With rev-vdW-DF2, we obtain for Au2InGaTe4 (I-4) (at 8 GPa) a lowest optical-branch frequency at the BZ center (negative for an imaginary mode) of -36.67 cm-1.
Calculations on orthorhombic Zr₄PtCu (Cmmm, orthorhombic) with DFT-PBEsol yield a density of states N(E) averaged over approximately EF ± 0.2 eV of 0.733 states/eV per atom, a modulus of rigidity (Hill average) of 45.00 GPa, a VRH-averaged elastic modulus E of 121.5 GPa, a ν (Hill average) of 0.350, a longitudinal wave speed cL in a polycrystal of 4.649 km s⁻¹ and a speed of sound (shear waves, polycrystal) of 2.234 km s⁻¹.
Calculations on monoclinic Ba₂H₂Br₃Cl (Pm, monoclinic) with DFT-r2SCAN yield a maximum zone-centre phonon frequency ω_max of the modelled cell of 4378 cm-1 and a mixing energy relative to BaHBr₂ and BaHCl₂ in the P2/m structure of 6.961 meV per atom.
Calculations on Heusler TiCu₂Al (uniaxial [110] strain of -3%) with DFT-r2SCAN (remark: without LO-TO splitting) yield a highest Γ-point phonon frequency of 324 cm-1.
With TM, we obtain for tetragonal VRuGa (I4mm, tetragonal) (remark: doubtful: the cell isn't fully relaxed) a density of states N(E) averaged over approximately EF ± 0.2 eV of 0.513 states/eV per atom and a ⟨vF⟩ of 3.235 10⁵ m/s.
With vdW-DF3-opt2, we obtain for orthorhombic InGaAl₂N₄ (Amm2, orthorhombic) (biaxially strained by -1% in the (001) plane) a calculated band gap Eg of 1.63 eV.
Calculations on 1T-platinum ditelluride (biaxially strained by -0.8% in the (0001) plane) with SevenNet-0 (machine-learned potential) yield a volume of 26.3 A^3/atom. As measured, unstrained PtTe2 (P-3m1) has a volume of 24.43 Å³/atom (diffraction).
With optPBE-vdW, we obtain for LaZrCo2Ge2 (P-3m1) an enthalpy of formation of -0.66 eV/atom.